Calculated properties

crystal  symmetry  lab value  method  average volume per atom [Å^3/atom]
TiRh  Pmma  TiRh (P4/mmm): volume 14.60 Å³/atom (diffraction)  r2SCAN+SOC  14.7
TiCaN2  I4_1/amd  TiCaN2 (Pmmn): volume 13.41 Å³/atom (293 K, diffraction)  PBEsol  11.4
orthorhombic silver aluminate  -  volume 12.73 Å³/atom (diffraction)  MACE-MPA-0 (machine-learned potential)  13.3
Sn4Cu2Ni  C2/m  -  PBEsol  18.6